Within DFT-PBE, AuCu3-type LaBi3 is found to have a density of 10.02 g/cm³, a mean distance to the nearest neighbour of 3.553 Å, a lattice constant a of 5.025 Å and a mean distance from the Bi site to its 12 nearest neighbours of 3.553 Å. As measured, it has a = 4.99 Å.
Within PBE+D3(BJ), PtSn3S5Se3 (space group Pm, no. 6) is found to have a density of 5.888 g/cm³, a mean distance to the nearest neighbour of 2.542 Å, a lattice constant a of 6.407 Å, a lattice constant b of 3.705 Å, a lattice constant c of 11.27 Å and a β of the conventional cell of 90.12 °.
Within rev-vdW-DF2, 3R-gallium selenide (under biaxial strain of -1.2% in the (0001) plane) is found to have a hole mass (harmonic mean over directions) of 0.228 m_e, an energy relative to the unstrained cell of 2.645 meV/atom and a mean in-plane stress, positive in tension of -1.340 GPa. In experiments on GaSe (phase not stated), the hole mass is 0.5 m_e (density-of-states, approximate value, p-type, Hall constant).
CsCl-type cesium iodide (space group Pm-3m, no. 221) (under biaxial strain of -3.6% in the (110) plane, other dimensions fixed) was studied in GW (G₀W₀@LDA), where its calculated smallest direct gap equals 5.705 eV. In experiments on unstrained CsI (Pm-3m), the band gap is 6.4 eV (host lattice of activated phosphor).
NbV (space group Cmmm) (-1.2% biaxial strain in the (010) plane) was studied in MACE-MPA-0 (machine-learned potential), where its volume equals 16 Å³/atom.
Within DFT-PBE, Ge3Sc2Se3Te3 (space group C2/m, no. 12) (uniaxially strained by -0.8% along [001]) is found to have an energy relative to the unstrained cell of 0.346 meV/atom and a uniaxial stress, positive in tension of -0.528 GPa.
Within WC, Fe2PtNi (space group Cmmm, no. 65) is found to have a density of states within about 0.2 eV of the Fermi level of 0.615 states/eV per atom, a mean Fermi velocity of 4.415 10⁵ m/s, a spin polarisation near the Fermi level of -41.10 % and a largest spin moment on one atom of 2.733 μB.
Within DFT-PBEsol, Pb2HfTiO6 (space group P4mm, no. 99) is found to have a volume of 13 Å³/atom.